At the r2SCAN0 level, Ba2F6Mg in Fm-3m shows a theoretical direct band gap of 9.97 eV, a crystal density of 5.23 g/cm3 and an energy relative to competing phases of 65 meV atom⁻¹.
At the r2SCAN+rVV10 level, Br6HfRb2 in P-3m1 shows a formation energy per atom of -1.8 eV atom⁻¹.
According to HSEsol, vacancy-ordered double perovskite rubidium hexachlorotellurate in Fm-3m has a volume per atom of 30 A^3/atom. When it is measured, the volume is 29.77 Å³/atom (diffraction).
According to r2SCAN+rVV10, N6OP4 in C2 has a net magnetization of 0.0 μ_B/atom.
At the r²SCAN level, Sc2RuAl3 in P63/mmc shows a crystal density of 4.39 g/cm3, an energy relative to competing phases of -57 meV atom⁻¹, an atomisation energy per atom of 4.89 eV atom⁻¹ and a D(E_F) of 0.63 per eV per atom.
At the r²SCAN level, BiGdNi in F-43m shows a volume per atom of 23 A^3/atom.
According to r2SCAN+U, CoO6Te2Zn in P2_1 has a net magnetization of 0.0 μ_B/atom.
At the r²SCAN level, CN3Th4 in Pm-3m shows a crystal density of 11.43 g/cm3, an energy relative to competing phases of 7 meV atom⁻¹, an atomisation energy per atom of 7.13 eV atom⁻¹ and a D(E_F) of 0.39 per eV per atom.
According to r²SCAN, Cs2F6KRu in Fm-3m has a crystal density of 4.59 g/cm3, an energy relative to competing phases of -25 meV atom⁻¹ and an atomisation energy per atom of 4.04 eV atom⁻¹.
At the r2SCAN+U level, Fe2O5P in C2/c shows a crystal density of 4.11 g/cm3. Experimentally, Fe2O5P (α, Pnma) has a density of 4.039 g/cm³ (single crystal).
At the HSE06 level, BeFH in P2_1/c shows a theoretical direct band gap of 7.46 eV.
According to r²SCAN, Gd3Au2In in P-3m1 has a formation energy per atom of -0.7 eV atom⁻¹.
According to r²SCAN, SrGd2Se4 in Fd-3m has a formation energy per atom of -2.2 eV atom⁻¹.
At the r²SCAN level, Ca12Pt2Cd3 in I4/mmm shows a crystal density of 3.72 g/cm3, an energy relative to competing phases of 31 meV atom⁻¹, an atomisation energy per atom of 2.74 eV atom⁻¹ and a D(E_F) of 1.03 per eV per atom.
At the r²SCAN level, IrP3Si3 in Cmc2_1 shows a volume per atom of 17 A^3/atom.
According to r²SCAN, B5CK in I4/mmm has a formation energy per atom of -0.2 eV atom⁻¹.
At the r2SCAN+rVV10 level, GeS4Sr2 in P2_1 shows a crystal density of 3.57 g/cm3, an energy relative to competing phases of -50 meV atom⁻¹ and an atomisation energy per atom of 4.55 eV atom⁻¹. Experiment gives GeS4Sr2 (monoclinic, P21/m) a density of 3.56 g/cm³ (calculated from X-ray cell).
According to r2SCAN+rVV10, copper monotelluride in P4_2/mnm has a formation energy per atom of 0.0 eV atom⁻¹. In experiments on CuTe (Pmmn), the formation enthalpy is -23.19 kJ/mol (powder, 298 K, high-speed emf).
According to GGA-PBE, Ni3CuN in Pm-3m has a bulk modulus K of 201 GPa.
At the r²SCAN level, F6Li3Lu in Pmn2_1 shows a formation energy per atom of -3.6 eV atom⁻¹.
At the r²SCAN level, sodium niobate in Fd-3m shows a crystal density of 3.86 g/cm3, an energy relative to competing phases of 118 meV atom⁻¹ and an atomisation energy per atom of 5.83 eV atom⁻¹. In the lab, NaNbO3 (orthorhombic, Pbcm) shows a density of 4.55 g/cm³.
According to r²SCAN, TiCuAl in Imma has a largest atomic magnetic moment of 0.97 μB, a saturation magnetisation μ_0M_s of 0.35 T, a modulus of the electron spin polarization P(E_F) of 15 % and a min(E_non-FM) − E_FM of 31 meV per magnetic atom.
According to DD-r2SCANH, Cl3Li5Na2O2 in I4/mmm has a theoretical bandgap of 7.6 eV.
At the r²SCAN level, sodium yttrium carbonate in P6_3/m shows a crystal density of 3.20 g/cm3, an energy relative to competing phases of 28 meV atom⁻¹ and an atomisation energy per atom of 6.00 eV atom⁻¹.